Crystal; Symmetry; System; Functional; Result; measured
AgIn3P2Se2; P-4m2; (001) surface; r2SCAN; ionization potential (IP) 5.95 eV; -
Au2SmSi2; #139; wavelength: 450, thickness: 10; r2SCAN; "CIELAB b* -1; C* 1.1; integrated solar absorptance A_sol of an optically flat surface 45 %; daylight transmittance at a film thickness of 10 nm 25 %; photon-energy span of the hyperbolic band 0.00 eV; reflectivity difference ΔR between polarisations at λ = 450 nm 3 points"; -
Er2Na2B2SeO10; #14; -; r2SCAN; bulk modulus B0 124 GPa; -
LuNiGa; Pnma; -; r²SCAN+rVV10; "calculated density 10.14 g/cm^3; energy relative to the most stable decomposition products -34 meV per atom; cohesive energy Ec 4.86 eV atom⁻¹; electronic density of states at the Fermi level N(EF) 0.54 per eV per atom"; -
GaAl2P3; Cc; -; a fit to the RPA's screening (on r²SCAN's bands); range-separation parameter 1.22 Å⁻¹; -
Mn17Fe12; I-43m; -; r²SCAN+DMFT at 600 K with a fixed double counting, paramagnetic, with an assumed rate for phonons; "dc resistivity ρ at T = 600 K (DMFT) 126 uOhm cm; thermopower S (DMFT, PM phase, 600 K) -5 μV/K"; -
NiRh2; Pnma; -; r2SCAN; E_f 0.04 eV atom⁻¹; -
V2NiO6; #15; -; r²SCAN+U; volume 13.1 A^3/atom; V2NiO6 (P-1): volume 10.88 Å³/atom (diffraction)